- hexagonal Cl3 Rb1 V1 in P63/mmc: r2SCAN+U+rVV10 formation energy -1.93 eV/atom
- orthorhombic As2 Cd1 Te2 in C2221: DFT (r2SCAN) (remark: the crystal is unstable) energy given off on taking up O2 4.62 eV per molecule
- Pd2Al in Pnma: DFT-PBE net magnetic moment 0.00 μB/atom
- orthorhombic copper difluoride (CuF2) in Pca21: r2SCAN+rVV10 largest atomic moment 0.75 μB, magnetisation 0.00 T, lead of parallel spins over the best other order -17 meV per magnetic atom; vs experiment: CuF2 (monoclinic distorted rutile, P21/c): ordered moment 0.75 μB (for Cu, neutron powder diffraction)
- orthorhombic Mn1 O6 V5 in Pmmm: r2SCAN+U volume 10.2 Å³/atom
- tetragonal Ba1 Cu2 O2 in I41/amd: r2SCANh formation energy -1.52 eV/atom
- tetragonal vanadium difluoride (VF2) in I41/amd: r2SCAN+U computed band gap 2.48 eV
- KTaF6 in Cmme: DFT (r2SCAN) electronic permittivity by r2SCAN 2.23
- cryolite-type Na3TiF6: DFT (r2SCAN) formation energy -3.29 eV/atom
- tetragonal vanadium(IV) oxide (VO2) in P4/nmm, bands: r2scan, kelvin: 600: r2SCAN+DMFT on the frontier bands at 600 K, paramagnetic paramagnet's gap by DMFT on the frontier bands 2.4 eV, paramagnet's lasting local moment along one axis by DMFT on the frontier bands 1 μB, instantaneous local moment along one axis by DMFT on the frontier bands 0.99 μB; vs experiment: VO2 (monoclinic, P21/c): band gap 0.7 eV (low-temperature semiconducting phase)
- orthorhombic Al2 Ra1 Te4 in Cccm: DFT (r2SCAN) volume 37.8 Å³/atom
- LiTiPdGa in F-43m: r2SCAN+rVV10 formation energy -0.43 eV/atom